Simulation summary

- intermetallic Hf3Pt2PdAl3 in P-62m, hexagonal: r2SCAN density 11.83 g/cm³, mean distance to the nearest neighbour 2.666 Å, lattice constant a 7.132 Å, lattice constant c 3.547 Å, mean distance from the Pd site to its 6 nearest neighbours 2.552 Å
- intermetallic TaTi2 in Cmmm, orthorhombic: PBEsol volume 16.8 Å³ per atom
- intermetallic Au2Ag2SnBi in Cmcm, orthorhombic: MS0 (remark: doubtful: it includes the strain energy of another functional's geometry) formation energy -0.09 eV per atom
- ordered Ga0.5Al3.5NAs3 in Pm, monoclinic: r2SCAN density of states within about 0.4 eV of the Fermi level 0.080 states/eV per atom
- intermetallic Co2Pt2Ni3Al7 in P4/mmm, tetragonal: r2SCAN bulk modulus 191 GPa
- C2H8CdI2N4Te2 in P21/c, monoclinic: r2SCAN+D3(BJ) electron effective mass 3.35 electron masses
- ScPdGa in P-62m: PET-OMat-S (machine-learned potential) shear modulus (Hill average) 43.07 GPa, Young's modulus (Hill average) 113.5 GPa, elastic constant C11 171.8 GPa, elastic constant C12 84.10 GPa, elastic constant C13 81.75 GPa, elastic constant C33 116.0 GPa
- NbRu5NiAl5 in I-4m2: PBEsol density of states within about 0.4 eV of the Fermi level 0.472 states/eV per atom, shear modulus (Hill average) 112.8 GPa, Young's modulus (Hill average) 288.8 GPa, elastic constant C11 373.6 GPa, elastic constant C12 127.7 GPa, elastic constant C13 151.4 GPa
- θ-aluminium oxide, +3.6% axial strain in the [100] direction: mBJ hole mass (harmonic mean over directions) 4.308 m_e
- ordered Hf0.5Zr0.5IrCoPb in P-4m2, tetragonal: LDA (VWN) magnetic moment 0.21 μB per atom
- magnesium aluminum oxide spinel: DSH calculated smallest direct gap 9.041 eV, median energy of the optical transitions 16.86 eV
- C5H8N4O4 in Cc, monoclinic, under an applied pressure of 4 GPa: r2SCAN+D3(BJ) (remark: doubtful: two programs disagree under rVV10) electron effective mass 3.40 electron masses
- SiO2 in I41/amd, +1% uniaxial strain along [100]: MACE-MPA-0 (machine-learned potential) volume 20.5 Å³ per atom; vs experimental value: unstrained SiO2 (P3121): volume = 12.58 Å³/atom (diffraction)
- intermetallic ScNiGa in P-62m, hexagonal, -1.5% axial strain in the [1-100] direction: r2SCAN uniaxial stress, positive in tension -1.814 GPa
- ordered In0.25Al0.75As in I4/mmm, tetragonal: PBEsol calculated band gap 0.00 eV
- Mg4Ge3Se5Te2 in R3m, rhombohedral, -3% equibiaxial strain in (0001): HSE06 calculated band gap 0.75 eV
- intermetallic Fe6IrGa in R-3m, rhombohedral: r2SCAN elastic constant C13 91.38 GPa, elastic constant C33 341.4 GPa, elastic constant C44 56.85 GPa, largest spin moment on one atom 3.026 μB, Poisson's ratio (Hill average) 0.326, longitudinal speed of sound in a polycrystal 5.272 km/s
- Ta6C3N in R3: r2SCAN density of states within about 0.2 eV of the Fermi level 0.432 states/eV per atom
- Cu2HgPbS4 in I-42m: rSCAN (remark: doubtful: it includes the strain energy of another functional's geometry) formation energy -0.30 eV per atom
- praseodymium zirconium oxide (Pr2ZrO2) in I4/mmm, tetragonal: PBEsol elastic Debye temperature 234.7 K
- SnZnSSe in P63mc, hexagonal: MS-PBEl hole mass (harmonic mean over directions) 0.621 m_e
- intermetallic Ag12Al5In in P-62m, hexagonal: MACE-MPA-0 (machine-learned potential) volume 17.3 Å³ per atom
- Co4PtNi in Pmm2: HSE06 calculated band gap 0.00 eV
- intermetallic MnFePt2Ni4 in Pmm2, orthorhombic, +0.8% equibiaxial strain in (001): PBEsol lattice constant a 3.652 Å, lattice constant b 3.696 Å, lattice constant c 7.202 Å, density 12.57 g/cm³, mean distance to the nearest neighbour 2.522 Å, shortest distance from Ni to its first shell of neighbours 2.485 Å